First-principles data

In experiments on Zn (hcp, P63/mmc) at ambient pressure, the highest zone-centre phonon is 4.57 THz (80 K, Γ3+ mode). We ran PBEsol on hcp Zn (No. 194) (4 GPa) (remark: without LO-TO splitting) and found that its maximum zone-center phonon frequency (no LO-TO splitting) is 162 cm^-1.
In experiments on OsZr (Pm-3m), the volume is 17.37 Å³/atom (diffraction). When OsZr (No. 221) is calculated with revTPSS, the cell volume per atom is 17 Å3/atom.
When 2H-CuGaO2 (P63/mmc) is calculated with PBEsol, the lowest optical-branch frequency at the BZ center (negative for an imaginary mode) is 54.28 cm^-1, the κl,avg (300 K) is 26.38 W/m·K, the lattice contribution to the thermal conductivity normal to the c axis at 300 K is 19.91 W/m·K, the κph ∥ c at 300 K is 39.31 W/m·K and the average κL at 300 K (isotopically pure) is 26.87 W/m·K.
When BaTe (Fm-3m) at ambient pressure is measured, the volume is 42.62 Å³/atom (diffraction). When rock-salt BaTe (Fm-3m) (at 2 GPa) is calculated with SCAN, the cell volume per atom is 42 Å3/atom.
We ran PET-MAD-S 1.6+D3(BJ) (machine-learned potential) on rock-salt NaF (-0.5% biaxial strain parallel to (001)) and found that its energy relative to the unstrained structure is 0.257 meV per atom and its mean in-plane stress σ∥ (positive = tensile) is -0.731 GPa.
We ran r2SCAN+D3(BJ) on Ta2AgAl5 (P4/mmm) and found that its E_form is -0.1 eV/atom.
In experiments on Rb (Im-3m) at ambient pressure, the resistivity is 12.1 μΩ cm (293 K). We ran PBEsol on Rb (Im-3m) (at 1.5 GPa) and found that its resistivity ρ at 300 K is 5 uOhm cm.
When O1-TiLiS2 (+1.6% biaxial strain parallel to (11-20)) is calculated with PBE, the average DOS within approximately ±0.2 eV of the Fermi level is 0.547 states/eV per atom, the mean Fermi speed is 3.475 10⁵ m/s, the Drude plasma energy ħω_p averaged over directions is 3.599 eV, the mean ρ0 × λ over crystal directions is 15.18 10⁻¹⁶ Ω m², the energy relative to the unstrained structure is 3.812 meV per atom and the mean in-plane stress σ∥ (positive = tensile) is 2.184 GPa.
We ran WC on SrK2C2O6 (No. 166) (with the lattice vectors of K2CaC2O6) and found that its calculated Eg (direct) is 4.226 eV.
In the lab, unstrained BAs (F-43m) shows a Debye temperature of 668 K (single crystal, calorimetric, low-temperature heat capacity). In the lab, unstrained BAs (cubic, F-43m) shows a Poisson's ratio of 0.22. When cubic BAs (+2% biaxial strain parallel to (001)) is calculated with PBEsol, the Poisson's ratio (Voigt–Reuss–Hill average) is 0.131, the vL (polycrystal) is 7.533 km/s, the speed of sound (shear waves, polycrystal) is 4.908 km/s and the Debye temperature from elastic constants is 663.8 K.
We ran PBEsol on MgCdSe2 (R-3m) and found that its B0 is 68 GPa.
Experimentally, unstrained CdSe (wurtzite, P63mc) has an electron mass of 0.13 m_e (300 K). We ran r2SCAN+rVV10 on wurtzite CdSe (No. 186) (-3% biaxial strain in (0001), no Poisson relaxation) and found that its average electron effective mass is 0.10 m_0.
We ran PBE on GaBAs2 (P-4m2) (+1.2% biaxial strain in the (001) plane) and found that its calculated Eg (direct) is 0.607 eV.
When FeAs2 (No. 58) is calculated with PBEsol, the largest Fe–ligand distance in the first coordination shell is 2.353 Å.
Experiment gives unstrained SiC (cubic, F-43m) a smallest direct gap of 6.0 eV (300 K). When 3C-SiC (under uniaxial strain of +3% in the [111] direction) is calculated with GW (G₀W₀@PBE), the calculated Eg (direct) is 5.362 eV.
We ran PBEsol on Li4H3I (No. 221) and found that its isotropic shear modulus μ (Hill approximation) is 19.41 GPa, its E_Hill is 46.73 GPa, its ω_max(Γ) of the simulation cell is 611.2 cm^-1, its Poisson's ratio (Voigt–Reuss–Hill average) is 0.204, its vL (polycrystal) is 4.972 km/s and its speed of sound (shear waves, polycrystal) is 3.033 km/s.